DFT results

PbGeSi4N8 (space group F-43m) by B3LYP → computed E_g 3.7 eV
NbSbBr (space group P3m1, No. 156), +1% biaxial strain in (0001), no Poisson relaxation by WC → density of states N(E) averaged over approximately E_F ± 0.2 eV 0.755 states/eV per atom, Fermi velocity averaged over the Fermi surface 3.313 10⁵ m/s
Na2Li2SSe (space group R3m, No. 160) by PBE → effective mass of electrons 0.30 m₀
Z phase (NbCrN) by rSCAN → computed E_g 0.0 eV
IrRh2Co3 (space group Cm, No. 8), under +6.75% shear between [010] and [001] by PET-OMat-S (machine-learned potential) → strain energy E_s 19.15 meV atom⁻¹, shear component of the stress tensor 7.041 GPa
Sn3Ge4Se4Te3 (space group R3m, No. 160), (0001) in-plane biaxial strain of +2.4% by PBEsol → ε_⊥ (normal to the (0001) plane) -2.553 %
Fe3Ga3N4Cl4 (space group Imm2) by MACE-MPA-0 (machine-learned potential) → Hill shear modulus 21.37 GPa, Young's modulus (Voigt–Reuss–Hill average) 58.91 GPa, Poisson's ratio (Voigt–Reuss–Hill average) 0.379, aggregate compressional wave velocity V_P 4.933 km/s, aggregate shear-wave velocity V_S 2.180 km/s, Debye temperature from elastic constants 296.0 K
Sn2HfGeAs4 (space group Cm, No. 8) by GW (G₀W₀@PBE) → computed E_g (direct) 0.995 eV
ordered ZnS0.75Se0.25 (space group P3m1, No. 156) by PET-OMAD-S+D3(BJ) (machine-learned potential) → bulk modulus B 78 GPa
PtAl2 (space group Fm-3m), on the lattice of PtIn2 by PBE → bulk modulus B 26 GPa
ordered Si0.5Ge2.5C (space group P3m1, No. 156) by GFN1-xTB (tight binding) → density of states N(E) averaged over approximately E_F ± 0.2 eV 0.544 states/eV per atom
Al5PAs3Sb (space group Cm, No. 8) by PBE+D3(BJ) → E_f -0.4 eV/atom
In2AlAs3 (space group Pm, No. 6), -1.2% strain applied along the [100] axis by r2SCAN → largest In–ligand distance in the first coordination shell 2.647 Å, average transverse strain 0.321 %
Nb2AlC MAX phase by AM05 (remark: doubtful: it includes the strain energy of another functional's geometry) → E_f -0.6 eV/atom
BaCr3Mn4O12 (space group R-3, No. 148) by PBE+U → largest on-site spin moment 3.920 μ_B
silver tetrafluoroaurate (space group I4/mcm, No. 140), +2% biaxial strain in (001), no Poisson relaxation by PET-OMat-S+D3(BJ) (machine-learned potential) → strain energy E_s 3.216 meV atom⁻¹, avg. in-plane stress (+ = tension) 1.576 GPa
Al6Sb5As (space group Pm, No. 6) by HSE06@PBE → computed E_g (direct) 1.353 eV
InAlO3 (space group R3c, No. 161), (0001) in-plane biaxial strain of +0.75% by PBEsol → frequency of the lowest Γ-point optical mode (negative values denote imaginary frequencies) 142.4 cm⁻¹
ZrPtSb2Br2 (space group Pm, No. 6) by LDA → computed E_g 0.0 eV
Te2MoO9 (space group P-3m1, No. 164), under 5 GPa by PBE → cell length a 5.345 Å, cell length c 6.541 Å, ρ 5.081 g/cc, mean nearest-neighbor separation 1.886 Å, min. O–1NN distance 1.884 Å, largest O–ligand distance in the first coordination shell 1.895 Å
Cu2GaAlO4 (space group P-3m1, No. 164), (0001) in-plane biaxial strain of +2% by r2SCAN → computed E_g 1.6 eV; vs measured: unstrained CuAl0.5Ga0.5O2 (alloy, R-3m): band gap 2.84 eV (optical absorption)
lanthanum scandate (space group P21/m, No. 11), lattice parameters set to LaYO3 values by PBEsol (remark: doubtful) → orientationally averaged effective hole mass (harmonic average) 2.168 m₀
Ta2CGe (space group R-3m, No. 166) by PET-MAD-S 1.6 (machine-learned potential) → frequency of the lowest Γ-point optical mode (negative values denote imaginary frequencies) 88.43 cm⁻¹
NiCu2Ru (space group P4/mmm, No. 123) by PBE (remark: doubtful) → Fermi velocity averaged over the Fermi surface 2.149 10⁵ m/s
Co2Ni3Si10 (space group Immm), +2.4% uniaxial strain along [010], other dimensions held by MACE-MPA-0 (machine-learned potential) → strain energy E_s 5.272 meV atom⁻¹, uniaxial stress (tension positive) 5.165 GPa
HfTaO4 (space group R-3m, No. 166) by MACE-MPA-0 (machine-learned potential) → C44 158.6 GPa, Poisson's ratio (Voigt–Reuss–Hill average) 0.357, aggregate compressional wave velocity V_P 6.021 km/s, aggregate shear-wave velocity V_S 2.836 km/s, Debye temperature from elastic constants 432.1 K
Ti4VCrC4 (space group C2/m, No. 12), (001) in-plane biaxial strain of -2.4% by LDA → computed E_g 0.0 eV
WCrAl8 (space group C2/m, No. 12) by PBE → average distance from the Al site to its first coordination shell 2.701 Å
ordered NiGe0.25Si0.75 (space group Pm, No. 6), (001) in-plane biaxial strain of +1.2% by PET-OMat-S (machine-learned potential) → strain energy E_s 2.499 meV atom⁻¹, avg. in-plane stress (+ = tension) 2.606 GPa
Ru3Pt (space group Pm-3m, No. 221) by PBE → density of states N(E) averaged over approximately E_F ± 0.2 eV 1.011 states/eV per atom, Fermi velocity averaged over the Fermi surface 5.863 10⁵ m/s
SnCO4 (space group Cc, No. 9) by PW91 (remark: doubtful) → orientationally averaged effective hole mass (harmonic average) 5.102 m₀
Lu2Fe3Si5 (space group Ibam) by PET-OMat-S (machine-learned potential) → bulk modulus B 158 GPa